Simulation summary

Ba₄Mg₄Pb₃Ge in I4mm, No. 107 | DFT (r2SCAN) | average volume per atom 32.9 Å3/atom
Fe₅Al₂ in R-3m, No. 166 | DFT (PBEsol) | average volume per atom 11.6 Å3/atom
BaHfP₂ in C2/m, No. 12 | DFT (PBEsol) | average volume per atom 23.5 Å3/atom
Ba₂As in Fm-3m, No. 225 | DFT (r2SCAN) | average volume per atom 40.3 Å3/atom [expt.: Ba2As (I4/mmm): volume 38.07 Å³/atom (diffraction)]